AlGa4AsN6 (No. 146) by PBEsol => lowest zone-center optical phonon frequency (negative if imaginary) 136.6 cm^-1, ε_∞ (isotropic average) 7.261, n_avg (long-wavelength limit, mean over directions) 2.695
Pb3Se2Te (No. 10) by r2SCAN => average distance from the Pb site to its 6 nearest neighbors 3.152 Å
ZrPb2O2Se2 (No. 139) by LDA => elastic tensor component C13 40.12 GPa, elastic tensor component C33 133.2 GPa, elastic tensor component C44 28.43 GPa, ν_H 0.282, isotropic aggregate V_P 4.427 km s⁻¹, isotropic aggregate V_S 2.438 km s⁻¹
Ga2Nb5C3 (No. 166) by PET-OMat-S (machine-learned potential) (remark: without LO-TO splitting) => highest phonon wavenumber at q = 0 (without LO–TO splitting) 630 cm^-1
Co2S (No. 63), +1.5% shear strain between [001] and [100] by rev-vdW-DF2 => N(E) within ~0.2 eV of E_F 1.036 states/eV per atom, E_strained − E_unstrained 1.161 meV atom⁻¹, σ_shear 1.783 GPa
Zn3Hg2Se5 (No. 160) by SevenNet-0 (machine-learned potential) => elastic tensor component C44 12.17 GPa, ν_H 0.364, isotropic aggregate V_P 3.319 km s⁻¹, isotropic aggregate V_S 1.533 km s⁻¹, θ_D^el 172.8 K
GaIn4Ti5 (No. 123), +1.5% uniaxial strain along [110] by PBEsol => N(E) within ~0.2 eV of E_F 0.827 states/eV per atom, E_strained − E_unstrained 1.379 meV atom⁻¹, σ_uniaxial (tensile > 0) 1.749 GPa
Lu4SrBa2O9 (No. 155), at 20 GPa by PBEsol (remark: doubtful) => effective mass of electrons 2.51 m0
GeSi2 (No. 164), +1.2% biaxial strain in the (0001) plane by GFN1-xTB (tight binding) => theoretical E_gap 0.26 eV
CrCuO2 (No. 194), -1.5% biaxial strain in the (0001) plane by PBEsol => lattice constant a 2.920 Å, unit-cell edge length c 11.41 Å, density 5.816 g/cm³, mean nearest-neighbour (NN) spacing 1.871 Å, minimum first-shell distance around Cr 1.967 Å, maximum distance from Cr to its first-shell neighbors 1.967 Å [observed: unstrained CrCuO2 (P63/mmc): a = 2.974, c = 11.4 Å (diffraction)]
PtCo2W (No. 139), at 5 GPa by SevenNet-l3i5 (machine-learned potential) => V/N 13.1 Å3/atom
BiInSe2 (No. 123) by LDA => V/N 26.0 Å3/atom
TaPb2YO6 (No. 87), at 6 GPa by HSE06 => lattice constant a 5.742 Å, unit-cell edge length c 8.359 Å, density 9.402 g/cm³, mean nearest-neighbour (NN) spacing 2.121 Å, average distance from the Y site to its 6 nearest neighbors 2.206 Å
PtSnS4 (No. 74) by PET-OMat-S (machine-learned potential) => V/N 23.0 Å3/atom
Sn2GeS6 (No. 148) by vdW-DF-C09 => theoretical E_gap 0.67 eV
Ge2SeTe (No. 11) by LDA => theoretical E_gap 0.21 eV